| compound | system | method | bulk modulus [GPa] | experiment |
|---|---|---|---|---|
| rock salt NbC | under 5 GPa | PBEsol | 343 | NbC (Fm-3m) at ambient pressure: bulk modulus 300 GPa (room-temperature experiment of Brown et al. 1966) |